{"formula": "LiTaN2", "sg": "I-42d", "xc": "revTPSS", "volume [Å³/atom]": 12.9}
{"formula": "GeBi2Te4", "sg": "R-3m", "case": "+1.5% uniaxial strain along [1-100], other dimensions held", "xc": "rVV10", "remark": "without LO-TO splitting", "highest zone-center phonon [cm-1]": 137, "expt.": "unstrained GeBi2Te4 (R-3m): highest zone-centre phonon 152 cm⁻¹ (single crystal, 300 K, Raman scattering)"}
{"formula": "HgAu2SiS3Te", "sg": "Cm", "case": "(001)-plane biaxial strain: +1.5%", "xc": "GGA-PBEsol", "lowest optical phonon at the zone centre (negative if imaginary) [cm⁻¹]": 15.52}
{"formula": "PtSn2Se3S3", "sg": "P1", "xc": "GGA-PBEsol", "calculated band gap [eV]": 1.04}
{"formula": "Mg2CdZnSe4", "sg": "P-4m2", "case": "+1% biaxial strain in the (110) plane", "xc": "TASK", "calculated smallest direct gap [eV]": 3.260}
{"formula": "Al6OsFe2Ti2Hf", "sg": "Cm", "xc": "HISS", "remark": "doubtful", "electron effective mass [m_e]": 0.46}
{"formula": "Mn4Mg4Si3Ge", "sg": "I4mm", "case": "[110] axis strained uniaxially by +1%", "xc": "rev-vdW-DF2", "remark": "not the ground state; doubtful: the result may owe much to the strain of another method's geometry", "magnetic moment [μB/atom]": 0.67}
{"formula": "AlTiMg2", "sg": "F222", "xc": "MACE-MPA-0 (machine-learned potential)", "volume [Å³/atom]": 19.0}
{"formula": "PbRbSbCl6", "sg": "P312", "xc": "MVS", "calculated band gap [eV]": 3.61}
{"formula": "Ag2ZnSnS4", "sg": "I-42m", "case": "+1% biaxial strain in the (001) plane", "xc": "PET-OMAD-S (machine-learned potential)", "remark": "without LO-TO splitting", "highest zone-center phonon [cm-1]": 323}
{"formula": "Al2NiMo", "sg": "Fm-3m", "case": "(001)-plane biaxial strain: +2%", "xc": "HSE03", "calculated band gap [eV]": 0.00}
{"formula": "Ag2CaS2", "sg": "I41/amd", "xc": "r2SCAN meta-GGA", "volume [Å³/atom]": 21.6}
{"formula": "PtSnSe", "sg": "Pca21", "xc": "GGA-PBEsol", "remark": "without LO-TO splitting", "highest zone-center phonon [cm-1]": 213}
{"formula": "α-Pd3Nb", "case": "+3.6% shear, axes [110] and [001]", "xc": "GGA-PBEsol", "calculated band gap [eV]": 0.00}
{"formula": "NaLi2MoF6", "sg": "R-3", "case": "+3% uniaxial strain along [0001], other dimensions held", "xc": "HSE06 hybrid DFT", "magnetic moment [μB/atom]": 0.30}
{"formula": "WVHf", "sg": "P3m1", "xc": "TM", "volume [Å³/atom]": 16.6}
{"formula": "Zn2IrMg", "sg": "P4/mmm", "xc": "HSE06 hybrid DFT", "density of states within about 0.2 eV of the Fermi level [states/eV per atom]": 0.343, "mean Fermi velocity [10⁵ m/s]": 7.310, "shear modulus (Hill average) [GPa]": 53.19, "Young's modulus (Hill average) [GPa]": 139.8, "elastic constant C11 [GPa]": 163.3, "elastic constant C12 [GPa]": 111.8}
{"formula": "SnZnAg2Te4", "sg": "I-4", "case": "+2.25% biaxial strain parallel to (001), zero out-of-plane strain", "xc": "GGA-PBEsol", "remark": "without LO-TO splitting", "highest zone-center phonon [cm-1]": 166}
{"formula": "Tl2GeCl5Br", "sg": "I4mm", "xc": "MVS", "calculated band gap [eV]": 2.36}
{"formula": "Au2As", "sg": "Fm-3m", "xc": "r2SCAN meta-GGA", "volume [Å³/atom]": 20.2}
{"formula": "PtNi2CrN", "sg": "P4/mmm", "xc": "r²SCAN+rVV10", "remark": "doubtful: it includes the strain energy of another functional's geometry", "energy of mixing from Ni3PtN and Cr3PtN in the Pm-3m structure [meV/atom]": -134.9}
{"formula": "W2Al", "sg": "I4/mcm", "xc": "r2SCAN meta-GGA", "resistivity from phonons at 300 K (in the basal plane) [μΩ cm]": 74.61, "resistivity from phonons at 300 K (along c) [μΩ cm]": 28.86, "electron-phonon coupling constant λ": 0.591, "electrons' mean free path at 300 K [nm]": 3.495}
{"formula": "Mg2SnZnO4", "sg": "Pmm2", "xc": "HSE06 hybrid DFT", "calculated smallest direct gap [eV]": 2.338}
{"formula": "K6B2SbAsP2", "sg": "P1", "xc": "r2SCAN meta-GGA", "mean electronic relative permittivity": 4.300, "long-wavelength refractive index (mean over directions)": 2.074}
{"formula": "NbZn2", "sg": "I4/mmm", "xc": "HSE06 hybrid DFT", "remark": "without LO-TO splitting", "highest zone-center phonon [cm-1]": 211}
{"formula": "MoCrLa2O8", "sg": "C2", "xc": "vdW-DF2", "remark": "doubtful: it includes the strain energy of another functional's geometry", "formation energy [eV/atom]": -2.94}
{"formula": "Pb4Sb2O", "sg": "I4/mmm", "xc": "MACE-MPA-0 (machine-learned potential)", "volume [Å³/atom]": 28.9}
{"formula": "In2Cu", "sg": "Fm-3m", "xc": "r²SCAN-L", "formation energy [eV/atom]": -0.05}
{"formula": "VB4", "sg": "Immm", "xc": "PET-OMat-S (machine-learned potential)", "bulk modulus [GPa]": 250}
{"formula": "In3TlLa6", "sg": "Pmm2", "xc": "r2SCAN meta-GGA", "volume [Å³/atom]": 32.5}
{"formula": "Zn4AuZr", "sg": "P6/mmm", "case": "+1.6% biaxial strain parallel to (11-20), zero out-of-plane strain", "xc": "r²SCAN+SOC", "density of states within about 0.2 eV of the Fermi level [states/eV per atom]": 0.397}
{"formula": "GaInAg2Br4I4", "sg": "P1", "xc": "r²SCAN+D3(BJ)-ATM", "electron effective mass [m_e]": 0.53}